DFT results

## RbNaTa2O6 [Fm-3m]
hybrid DFT (HSE06) results
V/N: 12.7 A^3/atom

## Mg5ZnO6 [P4/mmm], P = 6 GPa
DFT (PBEsol) results
V/N: 9.1 A^3/atom

## MgCu2SiSe4 [I-42m]
DFT (r2SCAN) results
V/N: 21.9 A^3/atom
experimental value: MgCu2SiSe4 (Pmn21): volume 21.98 Å³/atom (293 K, diffraction)

## Ba3Bi2 [P-3m1]
hybrid DFT (HSE06) results
V/N: 46.8 A^3/atom

## Ta2NbMoP4 [P3m1]
DFT (PBEsol) results
V/N: 15.1 A^3/atom

## Mo6AlGe [Pm-3]
hybrid DFT (HSE06) results
V/N: 14.9 A^3/atom

## AgZnPO4 [I-4], (001) in-plane biaxial strain of +0.8%
revM06 results
V/N: 14.3 A^3/atom
experimental value: unstrained AgZnPO4 (P21/c): volume 14.08 Å³/atom (296 K, diffraction)

## HfZr2 [P6/mmm], (0001) in-plane biaxial strain of -1.5%
SevenNet-l3i5 (machine-learned potential) results
V/N: 22.2 A^3/atom

## LaTlSTe [R3m]
DFT (PBEsol) results
V/N: 31.9 A^3/atom

## BeCd2ZnS4 [R3m], uniaxial strain ∥ [11-20]: +2.4%
DFT (PBEsol) results
V/N: 20.7 A^3/atom

## La2NiPd [P4/mmm]
DFT (r2SCAN) results
V/N: 23.3 A^3/atom

## ZrSSe [Pnma]
PET-OMAD-S (machine-learned potential) results
V/N: 20.8 A^3/atom

## Ru2PdSi2 [P4/mbm]
DFT (r2SCAN) results
V/N: 13.3 A^3/atom

## NiSe [P4_2/mmc]
AM05 results
V/N: 18.3 A^3/atom
experimental value: NiSe (P63/mmc): volume 15.51 Å³/atom (diffraction)

## Rb4AuBr2Cl [P2/m]
DFT (r2SCAN) results
V/N: 40.3 A^3/atom

## CsNdO2 [R-3m], at 8 GPa
vdW-DF2 results
remark: doubtful: the cell isn't fully relaxed
V/N: 19.4 A^3/atom
experimental value: CsNdO2 (P63/mmc) at ambient pressure: volume 20.03 Å³/atom (diffraction)